Computed values

According to DFT-HSE06, a neutral Bi self-interstitial in trigonal NaGeBiTe<sub>3</sub> (space group P3m1) (24 atoms/cell) has a calculated largest energy gap near the Fermi level of 0.410 eV and a calculated HOMO-LUMO energy gap ΔE<sub>HL</sub> of 0.000 eV.

According to DD-RSH-CAM, monoclinic TaLi<sub>3</sub>O<sub>4</sub> (space group P2/c) has a calculated largest energy gap near the Fermi level of 7.994 eV and a calculated HOMO-LUMO energy gap ΔE<sub>HL</sub> of 7.994 eV. Measurements on TaLi3O4 (alloy, Fm-3m) find a band gap of 4.65 eV.

At the vdW-DF2 level, C substituting for Se in Bi2O2Se (space group I4/mmm) (1 in 5) shows a calculated largest energy gap near the Fermi level of 0.701 eV and a calculated HOMO-LUMO energy gap ΔE<sub>HL</sub> of 0.701 eV.

According to DFT-HSE06, B replacing Ga (site 1 of 2) in monoclinic Al<sub>3</sub>GaAs<sub>4</sub> (space group Cm) (1 in every 4 substituted) has a calculated largest energy gap near the Fermi level of 1.796 eV and a calculated HOMO-LUMO energy gap ΔE<sub>HL</sub> of 1.796 eV. When undoped Ga0.25Al0.75As (alloy, F-43m) is measured, the band gap is 2.0 eV (300 K, indirect, Schottky barrier photoresponse).

According to DFT-r2SCAN, CdHg2Zn3Te6 (space group Cm) has a calculated largest energy gap near the Fermi level of 0.747 eV and a calculated HOMO-LUMO energy gap ΔE<sub>HL</sub> of 0.747 eV.

At the DFT-PBEsol level, Sb replacing P (next to 2 P) in tetragonal HgP<sub>2</sub> (space group P4<sub>3</sub>2<sub>1</sub>2) (1 in every 32 substituted) shows a calculated largest energy gap near the Fermi level of 0.861 eV and a calculated HOMO-LUMO energy gap ΔE<sub>HL</sub> of 0.861 eV.

According to PBE0-1/3, a neutral vacant As site in monoclinic CaAsN (space group P2<sub>1</sub>/m) (48 atoms/cell) (remark: doubtful: the cell isn't fully relaxed) has a calculated largest energy gap near the Fermi level of 0.686 eV, a calculated HOMO-LUMO energy gap ΔE<sub>HL</sub> of 0.686 eV, a net spin magnetization integrated over the cell of 1 μB and a highest spin moment of any atom of 0.726 μB.

According to HISS, monoclinic Al<sub>3</sub>In<sub>2</sub>BAs<sub>6</sub> (space group Cm) has a calculated largest energy gap near the Fermi level of 1.365 eV and a calculated HOMO-LUMO energy gap ΔE<sub>HL</sub> of 1.365 eV.